Simulation summary

| compound | symmetry | system | method | volume [Å³/atom] | measured |
|---|---|---|---|---|---|
| Sr$_2$(NO$_3$)(OH)$_3$ | P$\bar{6}$2m | - | hybrid DFT (HSE06) | 11.3 | volume 11.20 Å³/atom (293 K, diffraction) |
| Ta$_4$ReSi$_3$ (tantalum rhenium silicide) | I4/mcm | - | DFT (r2SCAN) | 15.2 | - |
| SrMn$_2$UO$_6$ (strontium manganese uranium oxide) | Fm$\bar{3}$m | - | r²SCAN+U | 16.4 | - |
| Tm$_2$PtGe$_6$ (thulium platinum germanide) | Amm2 | - | DFT (r2SCAN) | 19.6 | - |
| NaCuGe$_2$O$_6$ | Cm | - | r²SCAN+rVV10 | 11.9 | - |
| Lu$_2$SbSe$_3$I$_3$ | Cm | - | rev-vdW-DF2 | 33.9 | - |
| PoOS | P4/nmm | - | DFT (r2SCAN) | 16.7 | - |
| K$_3$HTeO$_5$ | P1 | - | r²SCAN+rVV10 | 16.2 | - |
| manganese(IV) fluoride | P$\bar{1}$ | - | r²SCAN+U | 12.0 | - |
| BaCO3 | P21/m | - | DFT (PBE) | 16.5 | BaCO3 (Pnma): volume 15.19 Å³/atom (diffraction) |
| GeNBr | Pca2$_1$ | - | rev-vdW-DF2 | 21.4 | - |
| intermetallic CoPt$_2$Be | P4/mmm | - | DFT (PBE) | 12.6 | - |
| iron diiodide | Pnnm | - | DFT (r2SCAN) | 31.0 | - |
| NaYAsBr | P4/mmm | - | DFT (r2SCAN) | 25.3 | - |
| NaMn$_2$Cl$_6$ (sodium manganese chloride) | C2/m | - | r²SCAN+U | 23.9 | - |
| V$_3$Cr$_2$OsSi$_2$ (vanadium chromium osmium silicide) | Pmm2 | ISPIN = 1 | DFT (r2SCAN) | 12.3 | - |
| TiP$_2$Se$_3$S$_3$ | P$\bar{3}$ | - | DFT (r2SCAN) | 25.7 | - |
| Ti$_4$B$_5$O | Cmcm | - | DFT (r2SCAN) | 9.1 | - |
| (C$_4$H$_8$O$_2$)(C$_2$I$_2$) | C2/m | - | r²SCAN+D4 | 13.1 | - |
| KLaPdO$_3$ (potassium lanthanum palladium oxide) | C2/m | - | DFT (r2SCAN) | 16.0 | volume 15.97 Å³/atom (294 K, diffraction) |
| TaOsIrSi | C2/m | - | DFT (r2SCAN) | 14.7 | - |
| SrLaCuCoO$_5$ | Pmm2 | - | DFT (r2SCAN) | 12.6 | - |
| cubic perovskite sodium metaniobate | - | - | DFT (r2SCAN) | 12.3 | volume 12.24 Å³/atom (diffraction) |
| FeCoAs$_4$ (iron cobalt arsenide) | P2/m | - | DFT (r2SCAN) | 15.3 | - |